Simulation summary

When SnO2 (tetragonal, P42/mnm) is measured, the formation enthalpy is -580.7 kJ/mol (298 K). According to rSCAN, fluorite-type SnO2 has an E_form of -1.62 eV atom⁻¹.

At the GGA-PBE level, trigonal SnSi5 [P3m1] shows a lowest q = 0 optical phonon frequency ν_opt (minus sign if imaginary) of 71.09 cm-1.

According to GGA-PBEsol, an isolated sheet of As2SeTe2 has an ionization potential (IP) of 4.90 eV.

At the HSEsol level, rhombohedral FeRuBi2O6 [R3] (remark: not the ground state) shows a magnetization M of 0.20 μ_B/atom.

At the HSE06 hybrid DFT level, Cd2SnGeAs4 [Aem2] shows a calculated bandgap of 0.00 eV.

According to GGA-PBEsol, InAlO3 [R3c] (-2% biaxial strain in the (0001) plane) has a calculated minimum direct energy gap of 2.547 eV.

At the GGA-PBEsol level, tetragonal InCu [P4/mmm] (Cmmm starting structure) shows an electronic density of states near the Fermi level (within about 0.2 eV) of 0.363 states/eV per atom and a relative energy vs. the P4/mmm polymorph of -2.22 meV per atom.

In experiments on unstrained H2NiO2 (beta, brucite type, P-3m1), the ordered moment is 2 μB (powder, for Ni, neutron diffraction). According to vdW-DF-C09, H2NiO2 [P-3m1] (+1.5% biaxial strain in the (0001) plane, other dimensions held) has a maximum spin magnetic moment on a single atom of 1.585 μ_B, an elastic strain energy of 2.885 meV per atom and an average in-plane stress (tensile positive) of 4.074 GPa.

According to GGA-PBEsol, monoclinic GaAlPN [Pm] (remark: doubtful) has an elastic Debye temperature θ_D of 561.1 K.

According to MS2, tetragonal In3Mg [P4/mmm] (initial space group P4/mmm) has an electronic density of states near the Fermi level (within about 0.2 eV) of 0.455 states/eV per atom.

At the r2SCAN meta-GGA level, trigonal IrRu6 [P-3m1] shows an electronic density of states near the Fermi level (within about 0.4 eV) of 0.812 states/eV per atom.

Experiment gives NbO2 (tetragonal, I41/a) a bulk modulus of 235.42 GPa (296 K, adiabatic, Hill average from single-crystal constants, ultrasonic pulse). At the GGA-PBEsol level, rutile NbO2 shows a bulk modulus B of 254 GPa.